Computed values

Tersoff (force field) gives rhombohedral ordered Ge0.9Si0.1 [R3m] (remark: without LO-TO splitting) a highest zone-center phonon of 424 cm⁻¹.

LDA predicts that tetragonal GeNb2Si5V [I4mm] (under 3 GPa) has a density of states within about 0.2 eV of the Fermi level of 0.337 states/eV per atom.

PBE gives orthorhombic BiO6ScSn2 [Imm2] a density of 6.338 g/cm³, a mean distance to the nearest neighbour of 2.085 Å, a lattice constant a of 5.973 Å, a lattice constant b of 8.248 Å, a lattice constant c of 6.247 Å and a mean distance from the Sn site to its 3 nearest neighbours of 2.291 Å.

AM05 gives monoclinic HfN6Ti5 [C2/m] ([100] axis strained uniaxially by -0.8%) a density of states within about 0.4 eV of the Fermi level of 0.390 states/eV per atom.

HSE06@PBE gives In2Ga6Se5S3 [P3m1] (-0.8% uniaxial strain along [11-20]) a calculated band gap of 1.55 eV.

PBEsol gives cubic NbZn2 [Fd-3m] a lowest optical phonon at the zone centre (negative if imaginary) of 104.7 cm⁻¹.

MACE-MPA-0 (machine-learned potential) gives trigonal In3Ni2 [P-3m1] a formation energy of -0.17 eV per atom. As measured, it has a formation enthalpy of -104 kJ/mol (at 298 K).

PBEsol predicts that a sheet of Hf2TiS6 has an electron affinity of 5.59 eV.

vdW-DF-cx predicts that CaF2-type nickel disilicide has an elastic constant C44 of 68.93 GPa.

PBEsol gives orthorhombic Ag2GeNiO4 [Pmm2] ((001) plane strained biaxially by +1%) a lattice constant a of 2.875 Å, a lattice constant b of 3.801 Å, a lattice constant c of 8.607 Å, a density of 7.258 g/cm³, a mean distance to the nearest neighbour of 2.018 Å and a shortest distance from O to its first shell of neighbours of 1.858 Å.

PBEsol predicts that monoclinic Al2In4P3Sb3 [Cm] ((001) plane strained biaxially by -1.5%) has a longest distance from In to its first shell of neighbours of 2.799 Å and a strain normal to the (001) plane of 1.071 %.

PBE predicts that Li6ZnCl8 [Fm-3m] (on the lattice of Li6CdCl8) has a calculated smallest direct gap of 4.408 eV.